In2TeSe2 [I41md]; r²SCAN+rVV10; enthalpy of formation: -0.6 eV atom⁻¹
SrFeO₂ [Cmcm]; r²SCAN; enthalpy of formation: -2.2 eV atom⁻¹
MnZrSe₃ [P2₁/m]; r²SCAN+rVV10; enthalpy of formation: -1.3 eV atom⁻¹
zinc-blende AlAs [F-43m]; r²SCAN+rVV10; enthalpy of formation: -0.6 eV atom⁻¹ [measured: formation enthalpy -116.3 kJ/mol (zincblende, 300 K)]
Ni₂HfZrS₆ [P312]; r²SCAN+rVV10; enthalpy of formation: -1.2 eV atom⁻¹
ScRhW₃O₁₂ [R-3]; r²SCAN; enthalpy of formation: -2.3 eV atom⁻¹
Mg₃Ta₂N₄ [Pmn2₁]; r²SCAN; enthalpy of formation: -1.2 eV atom⁻¹
K₂Ba₂SCl₄ [Cm]; r²SCAN; enthalpy of formation: -2.5 eV atom⁻¹
MnGeS₃ [P-4]; r²SCAN+rVV10; enthalpy of formation: -0.7 eV atom⁻¹
HfN [P6₃/mmc], spin-restricted; r²SCAN; enthalpy of formation: -1.9 eV atom⁻¹ [measured: HfN (Fm-3m): formation enthalpy -373.6 kJ/mol, or -1.936 eV/atom (298 K, Kubaschewski thermochemical tables)]
Sc2GaTiO6 [R-3]; r²SCAN+U; enthalpy of formation: -3.3 eV atom⁻¹
ZnZrO₃ [R-3]; r²SCAN; enthalpy of formation: -2.8 eV atom⁻¹
Co2HfSnO6 [Pba2]; r²SCAN+U+rVV10; enthalpy of formation: -2.2 eV atom⁻¹
YRh₂Si₂ [P4/nmm], spin-restricted; r²SCAN; enthalpy of formation: -1.1 eV atom⁻¹
Sc3WN5 [R-3m]; r²SCAN; enthalpy of formation: -1.6 eV atom⁻¹
Zn₂NI [Pnma]; vdW-DF-cx; enthalpy of formation: -0.3 eV atom⁻¹
CuW₂O₆ [P2₁/c]; r²SCAN; enthalpy of formation: -2.0 eV atom⁻¹
In₂SnO₂ [Cmcm]; r²SCAN+rVV10; enthalpy of formation: -1.1 eV atom⁻¹
CrMn₄C₃ [Cmcm]; PBEsol; enthalpy of formation: 0.0 eV atom⁻¹
La₃Ru₇ [P-1]; r²SCAN; enthalpy of formation: 0.0 eV atom⁻¹
ScZr₃N₅ [P-1]; r²SCAN; enthalpy of formation: -1.9 eV atom⁻¹
Bi₂SnTe₅ [P1]; r²SCAN+rVV10; enthalpy of formation: -0.2 eV atom⁻¹
AuSbF₂ [C2]; r²SCAN+rVV10; enthalpy of formation: -1.6 eV atom⁻¹
TiSbCO₅ [C2/m]; r²SCAN+U+rVV10; enthalpy of formation: -2.0 eV atom⁻¹